revTPSS gives strontium peroxide [I4/mmm] an E_form of -1.95 eV atom⁻¹. In experiments on it, the formation enthalpy is -633.4 kJ/mol (298 K).
LAK predicts that pyrite-type nickel disulfide [Pa3̄] has an E_form of -0.50 eV atom⁻¹. In the lab, it shows a formation enthalpy of -140 kJ/mol (298 K).
r2SCAN0 gives σ-Ta₂Al [P4₂/mnm] an E_form of -0.39 eV atom⁻¹. In experiments on it, the formation enthalpy is -34.2 kJ/mol (298 K, Knudsen effusion mass spectrometry).
r2SCANh predicts that gillespite (BaFeSi₄O₁₀) has an E_form of -2.95 eV atom⁻¹.
RPBE predicts that vanadyl molybdate [P4/n] has an E_form of -2.07 eV atom⁻¹.
r2SCAN, corrected for spin-orbit coupling predicts that Heusler Fe₂VSn has an E_form of 0.04 eV atom⁻¹.
r2SCAN0 predicts that double perovskite strontium yttrium niobate has an E_form of -3.42 eV atom⁻¹.
RPBE predicts that Rh2 Si1 [Pnma] has an E_form of -0.70 eV atom⁻¹.
BLYP gives lithium zinc phosphide [F4̄3m] an E_form of -0.64 eV atom⁻¹.
DFT-PBE predicts that tetragonal bismuth oxybromide has an E_form of -1.12 eV atom⁻¹. When it is measured, the formation enthalpy is -297 kJ/mol.
DFT-HSE06 predicts that galena (lead sulfide) [Fm3̄m] has an E_form of -0.57 eV atom⁻¹. In the lab, it shows a formation enthalpy of -100.4 kJ/mol (298 K).
DFT-PBEsol predicts that C40 TaSi2 [P6422] has an E_form of -0.58 eV atom⁻¹. In experiments on it, the formation enthalpy is -116.8 kJ/mol.
r2SCAN-L predicts that bismuth telluroiodide [P3m1] has an E_form of -0.42 eV atom⁻¹. When BiTeI (P3m1) is measured, the formation enthalpy is -82.58 kJ/mol (298 K, EMF data of Aliev and Babanly 2008).
HSE06+D3 gives tetrahydroxydiboron [P2₁/c] an E_form of -1.43 eV atom⁻¹. In the lab, H4B2O4 (phase not stated) shows a formation enthalpy of -1.461 eV/atom (single crystal, 298.15 K, solution reaction calorimetry).
vdW-DF3-opt2 gives CrB-type PrNi an E_form of -0.33 eV atom⁻¹. As measured, PrNi (Cmcm) has a formation enthalpy of -56.2 kJ/mol (298 K, high temperature calorimetry).
OFR2 gives V₂CAs MAX phase an E_form of -0.64 eV atom⁻¹.
PBE0 predicts that B2 YCu has an E_form of -0.21 eV atom⁻¹. As measured, YCu (Pm-3m) has a formation enthalpy of -39 kJ/mol, or -0.2 eV/atom.
RPBE predicts that CsGeB3O7 [Pna21] has an E_form of -2.11 eV atom⁻¹.
r2SCAN0 gives CsLu7Se11 [Cmce] an E_form of -2.21 eV atom⁻¹.
revPBE gives strontium zirconate [Pnma] an E_form of -3.12 eV atom⁻¹. As measured, SrZrO3 (Pnma) has a formation enthalpy of -1778.2 kJ/mol, or -3.686 eV/atom (298 K).
PET-MAD (a learned potential that was trained on r2SCAN), at its own relaxed structure and not DFT's predicts that LaPO4 [P21/c] has an E_form of -3.29 eV atom⁻¹. Measurements on LaPO4 (P21/c) find a formation enthalpy of -1912.5 kJ/mol, or -3.3036 eV/atom (monoclinic, 298 K).
vdW-DF3-opt2 gives manganese phosphorus trisulfide [C2/m] an E_form of -0.42 eV atom⁻¹.
r2SCAN+D3 gives Ca3 Li1 O6 Os1 [R3̄c] an E_form of -2.57 eV atom⁻¹.
vdW-DF2 predicts that BaAg2SnS4 [I222] has an E_form of -0.89 eV atom⁻¹.